Q: What does r²SCAN give for HgSnBi2 (No. 122)?
A: The density of states within about 0.2 eV of the Fermi level is 0.133 states/eV per atom.

Task: estimate the r²SCAN result for TaP (tantalum monophosphide) (No. 109) (+0.8% isotropic strain within the (001) plane).
Answer: lowest optical phonon at the zone centre (negative if imaginary) 140.5 cm⁻¹

Q: What does BEEF-vdW give for Mn2Ni3Cu (No. 123) (using the Mn2Pd3Cu cell parameters)?
A: The net moment is 0.0 μB/atom.

Task: estimate the r2SCAN+D4 result for Cd2ZnO3 (Cc).
Answer: volume 14 Å³/atom

Task: estimate the EAM (force field) result for Zr2TiAu (P4/mmm) (+1.6% biaxial strain in the (100) plane, other dimensions held).
Answer: energy relative to the unstrained cell 8.258 meV/atom and mean in-plane stress, positive in tension 3.824 GPa

Q: What does HSE06 give for kesterite CZGeS (-1.5% isotropic strain within the (110) plane)?
A: The volume is 19 Å³/atom.

Q: What does r²SCAN give for InGa2BAs4 (No. 160) (-0.8% isotropic strain within the (0001) plane)?
A: The density of states within about 0.2 eV of the Fermi level is 0.029 states/eV per atom, the energy relative to the unstrained cell is 1.376 meV/atom and the mean in-plane stress, positive in tension is -1.279 GPa.

Task: estimate the GFN1-xTB (tight binding) result for SnSi5 (No. 12).
Answer: volume 23 Å³/atom

Q: What does GFN1-xTB (tight binding) give for Ga5BP6 (No. 25) (remark: without LO-TO splitting)?
A: The top optical phonon is 565 cm-1.

Task: estimate the PBEsol result for Pb3SnSTe3 (No. 160) (-1% [0001] uniaxial strain).
Answer: lowest optical phonon at the zone centre (negative if imaginary) 35.01 cm⁻¹

Task: estimate the PBEsol result for MgPb2SnS4 (No. 10) (-1.2% [100] uniaxial strain).
Answer: energy relative to the unstrained cell 0.642 meV/atom and uniaxial stress, positive in tension -0.738 GPa

Q: What does PBEsol give for Mn3NiN (manganese nickel nitride) (No. 115)?
A: The volume is 10 Å³/atom.
When Mn3NiN (Pm-3m) is measured, the volume is 11.74 Å³/atom (diffraction).